{"formula": "FeC2O4·2H2O", "sg": "C2/c", "xc": "r2SCAN+rVV10", "energy of formation [eV/atom]": -1.2}
{"formula": "Ti3MnSe6", "sg": "R-3", "xc": "r2SCAN+rVV10", "volume [Å³/atom]": 21}
{"formula": "Cu13Ni3", "sg": "Amm2", "xc": "r²SCAN", "shear modulus [GPa]": 59, "Young's modulus [GPa]": 159}
{"formula": "Fe6MnGe6", "sg": "P6/mmm", "xc": "r²SCAN", "volume [Å³/atom]": 14}
{"formula": "YSb3S6", "sg": "P2_1/m", "case": "start: HSE06", "xc": "derived from G0W0@HSE06", "widening of HSE06's gap by G0W0 [eV]": 0.23}
{"formula": "B20 TcSi", "xc": "r2SCAN+DMFT at 600 K with a fixed double counting, paramagnetic", "paramagnet's gap by DMFT [eV]": 0.0, "mass enhancement by DMFT": 1.16, "electronic heat capacity coefficient γ by DMFT, per formula unit [mJ/(mol K²)]": 3.5, "largest instantaneous local moment along one axis by DMFT [μB]": 1.64, "paramagnet's largest lasting local moment along one axis by DMFT [μB]": 0.13}
{"formula": "AlTi4Ge6Si", "sg": "Pmm2", "xc": "r²SCAN", "shear modulus [GPa]": 90, "Young's modulus [GPa]": 216}
{"formula": "ErPtSi", "sg": "Pnma", "xc": "r²SCAN", "remark": "4f moments left out", "net moment [μB/atom]": 0.0}
{"formula": "fluorite-type Ga2Au", "xc": "r²SCAN", "shear modulus [GPa]": 19, "Young's modulus [GPa]": 54}
{"formula": "Fe2CoAl2B2", "sg": "Cmmm", "xc": "r²SCAN", "remark": "the magnetic order is undecided", "largest atomic moment [μB]": 1.82, "magnetisation [T]": 0.00, "size of the spin polarisation at Fermi level [%]": 0.00, "lead of parallel spins over the best other order [meV per magnetic atom]": -1}
{"formula": "calcium pyrovanadate", "sg": "P-1", "xc": "HSE06", "volume [Å³/atom]": 13}
{"formula": "KMgPO4·6H2O", "sg": "P21", "xc": "r2SCAN+rVV10", "energy of formation [eV/atom]": -1.6, "observed": "KMgPH12O10 (Pmn21): formation enthalpy = -3717 kJ/mol (at 298 K)"}
{"formula": "Mg5O9H8", "sg": "P-3m1", "xc": "r2SCAN+rVV10", "energy of formation [eV/atom]": -2.0}
{"formula": "hexagonal potassium antimonide(0001) surface", "xc": "r²SCAN", "ionization energy [eV]": 2.4, "observed": "K3Sb (phase not stated): ionisation energy = 2.6 eV (film, effective photoemission threshold of photocathode)"}
{"formula": "Ga2NiCa(010) surface", "sg": "Cmcm", "case": "nonmagnetic calculation", "xc": "r²SCAN", "surface energy [J/m2]": 0.9}
{"formula": "Pt2V8O15", "sg": "C2/c", "xc": "r2SCAN+U", "energy of formation [eV/atom]": -2.1}
{"formula": "Pt2Ca2Ge(110) surface", "sg": "C2/c", "xc": "r²SCAN", "surface energy [J/m2]": 1.0}
{"formula": "mercury(II) molybdate", "sg": "C2/c", "xc": "r²SCAN", "shear modulus [GPa]": 34, "Young's modulus [GPa]": 88}
{"formula": "Ti2PbO6(110) surface", "sg": "C2/m", "xc": "r2SCAN+U", "surface energy [J/m2]": 0.9}
{"formula": "SrCa3O4", "sg": "Cmmm", "case": "(021) surface", "xc": "r²SCAN", "surface energy [J/m2]": 0.7}
{"formula": "iron antimonate", "sg": "I4_1md", "xc": "r2SCAN+U", "net moment [μB/atom]": 0.0}
{"formula": "Fe13Ge2(-211) surface", "sg": "P-1", "xc": "PBEsol", "work function [eV]": 4.9}
{"formula": "A-type Y2O3", "sg": "P-3m1", "xc": "r²SCAN", "density [g/cm³]": 5.54, "energy above competing phases [meV/atom]": 55, "cohesive energy [eV/atom]": 7.17, "observed": "Y2O3 (bcc, Ia-3): density = 5.03 g/cm³; Y2O3 (cubic, Ia-3): cohesive energy = 7.27 eV per atom (atomization enthalpy at 298 K, thermochemical cycle)"}
{"formula": "Mg5GdSb4", "sg": "P-3m1", "xc": "r²SCAN", "volume [Å³/atom]": 27}
{"formula": "Sr2OCN2", "sg": "Pnma", "xc": "r²SCAN", "net moment [μB/atom]": 0.0}
{"formula": "In5AuSr2(110) surface", "sg": "Cmcm", "xc": "r²SCAN", "surface energy [J/m2]": 0.6}
{"formula": "Al13Mg16", "sg": "I-43m", "xc": "r²SCAN", "shear modulus [GPa]": 30, "Young's modulus [GPa]": 76}
{"formula": "HgAgSbSe2", "sg": "P2_1/m", "xc": "r2SCAN+rVV10", "net moment [μB/atom]": 0.0}
{"formula": "Ni6La12Ca", "sg": "Im-3", "xc": "r2SCAN+DMFT at 600 K with a fixed double counting, paramagnetic", "paramagnet's gap by DMFT [eV]": 0.0, "mass enhancement by DMFT": 1.03, "electronic heat capacity coefficient γ by DMFT, per formula unit [mJ/(mol K²)]": 59.6, "largest instantaneous local moment along one axis by DMFT [μB]": 0.98, "paramagnet's largest lasting local moment along one axis by DMFT [μB]": 0.00}
{"formula": "Bi2SnIn2", "sg": "C2/m", "case": "nonmagnetic calculation", "xc": "r2SCAN+rVV10", "volume [Å³/atom]": 30}
{"formula": "Ruddlesden-Popper Fe2Sr3O6", "sg": "I4/mmm", "xc": "r2SCAN+U, by a search for non-collinear orders", "net moment with spins free to turn [μB per formula unit]": 0.00}
{"formula": "Y2BC2", "sg": "I4/mmm", "xc": "r²SCAN", "density [g/cm³]": 4.88, "energy above competing phases [meV/atom]": 1, "cohesive energy [eV/atom]": 6.53, "states at Fermi level [per eV per atom]": 0.46}